Computed values

Formula; Space group; Case; experimental value; Theory; Remark; Magnetic moment per atom [Bohr magnetons per atom]
Pt6Mn5Al; C2/m; -; -; HSEsol; not the ground state; 1.89
Ce2MnCuSi4; Amm2; -; -; r2SCAN; -; 0.27
GdWO4; Cmmm; -; -; HSE06; -; 1.33
LiLa2FeO6; R-3; uniaxial strain ∥ [0001]: -0.75%; -; r2SCAN; not the ground state; 0.30
Nb4Mn3Fe; Pmmm; (010) biaxial strain, ε = -0.8%; -; PBEsol; -; 0.08
Cr3Fe2Co2; Cm; -; -; PBEsol; -; 0.96
Ag2FeCuBi2O8; P-4; -; -; PBEsol+SOC; -; 0.23
USn3; P4/mmm; (110) biaxial strain, ε = +1.5%; -; PBEsol; -; 0.00
Fe3PtNi4; C2/m; -4.5% biaxial strain in the (010) plane; -; LDA; -; 1.32
MnAl2Ge; Cmcm; -1.5% biaxial strain in the (010) plane; -; PBEsol; -; 0.15
FeOI; P2/c; -; -; PBE0; -; 0.00
Ta2Re2STe7; P3m1; -; -; TASK; -; 0.00
Hg2Mn2SeTe3; P3m1; -; -; HSE06; -; 1.25
MnZn6Ga6; C2/m; -; -; PBEsol; -; 0.17
NiAlAsSe; R3m; in the unit cell of ZnAlAsSe; -; LDA; doubtful; 0.00
CuCoAl; P-62m; -; -; PBEsol+SOC; -; 0.19
iron; Fm-3m; uniaxial strain ∥ [111]: +1.5%; unstrained Fe (bcc, Im-3m): saturation moment per atom = 2.2 μB (0 K); rMS-RPBEl; doubtful; 2.69
Co3Si; Fm-3m; -; -; HSE06; -; 1.12
Nb3Fe2Cu; P4/mmm; on the lattice of Hf3Fe2Cu; -; r2SCAN; -; 0.47
Mn2CoGe; P4/mmm; -; Mn2CoGe (F-43m): saturation moment per atom = 0.7475 μB (polycrystal, 5 K, SQUID); PBEsol; -; 1.29
KNiRhCl6; P-31m; -; -; PBEsol+SOC; -; 0.22
BaRuGeO6; P312; -; -; vdW-DF-C09; -; 0.00
Mn6BGe2; P-62m; uniaxial [11-20] strain of +1.5%, laterally clamped; -; PBEsol; -; 0.78
Zr2FeRh; Cmmm; -; -; PBEsol; -; 0.18